- AgAl$_{2}$Te$_{3}$I (Cm): r²SCAN formation energy from the elements -0.56 eV per atom
- Hg4SiGe3 (R3m): LDA formation energy from the elements 0.28 eV per atom
- Ge$_{2}$Bi$_{2}$Te$_{5}$ (R3m): rVV10 formation energy from the elements -0.15 eV per atom; vs observed: Ge2Bi2Te5 (P-3m1): formation enthalpy = -210 kJ/mol (powder, 298 K, EMF of concentration cells)
- ScHf$_{3}$Zr$_{2}$ (P$\bar{6}$2m): PBEsol formation energy from the elements -0.02 eV per atom